## trigonal Mg2CaAs2 (P-3m1)
PBE results
cell volume per atom: 23.7 Å^3/atom
lab value: volume 23.26 Å³/atom (diffraction)

## Ti2TaNbC4 (P4/mmm)
MACE-MPA-0 (machine-learned potential) results
cell volume per atom: 10.7 Å^3/atom

## NaZnAs (P4/nmm)
rSCAN results
cell volume per atom: 20.1 Å^3/atom

## tetragonal Ni2CaP2 (I4/mmm)
PBE results
cell volume per atom: 14.4 Å^3/atom

## zinc-blende GaSb (F-43m), at 2 GPa
r2SCAN+D4 results
cell volume per atom: 27.5 Å^3/atom

## tetragonal SnCuNi (I4mm)
BLYP results
cell volume per atom: 16.2 Å^3/atom

## tetragonal Al2TiTa (P4/mmm), superlattice period 1 + 1
PBEsol results
cell volume per atom: 16.1 Å^3/atom

## D022 Ga3Ta
MACE-MPA-0 (machine-learned potential) results
cell volume per atom: 15.7 Å^3/atom
lab value: volume 16.05 Å³/atom (diffraction)

## rock-salt SrSe
PBE results
cell volume per atom: 31.2 Å^3/atom
lab value: volume 30.23 Å³/atom (diffraction)

## tetragonal Al2N (I4_1/amd)
PBEsol results
cell volume per atom: 11.4 Å^3/atom

## B1 KH
PBEsol results
cell volume per atom: 21.7 Å^3/atom
lab value: volume 23.15 Å³/atom (diffraction)

## bcc Mo, -0.8% biaxial strain parallel to (001)
PW91 results
cell volume per atom: 15.7 Å^3/atom
lab value: unstrained Mo (Im-3m): volume 15.59 Å³/atom (diffraction)

## rhombohedral BAlP2 (R3m)
PBEsol results
cell volume per atom: 15.8 Å^3/atom

## cubic ordered Mg0.25Cd0.75O (Pm-3m)
PBEsol results
cell volume per atom: 12.4 Å^3/atom

## wurtzite AlN (P63mc)
WC results
cell volume per atom: 10.5 Å^3/atom
lab value: volume 10.43 Å³/atom (diffraction)

## orthorhombic Pd4CaSrP4 (Cmmm)
PBEsol results
cell volume per atom: 16.7 Å^3/atom

## cubic Rb2S
r2SCAN results
cell volume per atom: 39.1 Å^3/atom
lab value: volume 37.31 Å³/atom (diffraction)

## RuIr3 (Pm-3m)
PBE results
cell volume per atom: 14.3 Å^3/atom

## rutile-type OsO2
MACE-MPA-0 (machine-learned potential) results
cell volume per atom: 10.9 Å^3/atom
lab value: volume 10.75 Å³/atom (diffraction)

## rhombohedral ordered In0.5Al0.5N (R-3m)
BLYP results
cell volume per atom: 11.3 Å^3/atom

## tetragonal Al4Co (I4/m)
MACE-MPA-0 (machine-learned potential) results
cell volume per atom: 14.0 Å^3/atom

## AuCu3-type Pd3Sc
PET-OMat-S (machine-learned potential) results
cell volume per atom: 16.1 Å^3/atom
lab value: volume 15.50 Å³/atom (diffraction)

## O3-NaScO2 (R-3m), at 4 GPa
LDA results
cell volume per atom: 10.7 Å^3/atom
lab value: NaScO2 (R-3m) at ambient pressure: volume 11.77 Å³/atom (diffraction)

## tetragonal Al3Ru2 (I4/mmm)
PBE results
cell volume per atom: 13.8 Å^3/atom